DFT results

compound; symmetry; system; method; remark; result; observed
V3Te; Pm-3n; -; PET-OMAD-S (machine-learned potential); -; "shear modulus (Hill average) 108.7 GPa; Young's modulus (Hill average) 272.2 GPa; elastic constant C11 357.4 GPa; elastic constant C12 96.08 GPa; elastic constant C44 96.10 GPa; Poisson's ratio (Hill average) 0.252"; -
KLaTi2O6; C2/m; +2% uniaxial strain along [010]; PBEsol; without LO-TO splitting; highest zone-center phonon 829 cm⁻¹; -
M'-YTaO4; P2/c; -1% biaxial strain in the (100) plane; HSE06+BSE; -; "binding energy of the lowest direct exciton 1.125 eV; refractive index at 589 nm with excitons 2.193"; -
RhAuCuZn; Pmmm; -; PBEsol; -; phonon-limited resistivity at 300 K 9 μΩ cm; -
Pd5Sn7; I4mm; -; SevenNet-l3i5 (machine-learned potential); -; formation energy -0.4 eV per atom; -
ZnGe2O5; C2/c; -; HSE06; -; lowest optical phonon at the zone centre (negative if imaginary) 56.17 cm⁻¹; -
ZrSSe; C2/m; -; HSE06; -; theoretical band gap 1.1 eV; ZrSSe (alloy, P-3m1): band gap 1.32 eV (optical absorption)
Mg4LaSi3; P4/mmm; -; PBEsol; -; "elastic constant C33 112.8 GPa; elastic constant C44 35.35 GPa; Poisson's ratio (Hill average) 0.242; longitudinal speed of sound in a polycrystal 6.090 km/s; transverse speed of sound in a polycrystal 3.551 km/s; elastic Debye temperature 425.2 K"; -
MgZnAg2; Fm-3m; -; OFR2; -; volume 16 Å³ per atom; volume 16.78 Å³/atom (diffraction)
In2Al2As3Sb; Cm; -; PBEsol; without LO-TO splitting; highest zone-center phonon 345 cm⁻¹; -
PtRh4Au4; I4/mmm; -; LDA; doubtful: it includes the strain energy of another functional's geometry; energy of mixing from Pt5Au4 and Rh5Au4 in the I4/mmm structure 11.35 meV/atom; -
L10 NiPt; P4/mmm; -; TM; -; magnetic moment 0.5 μB per atom; NiPt (disordered, Fm-3m): saturation moment per atom 0.25 μB (disordered, vibrating sample magnetometer)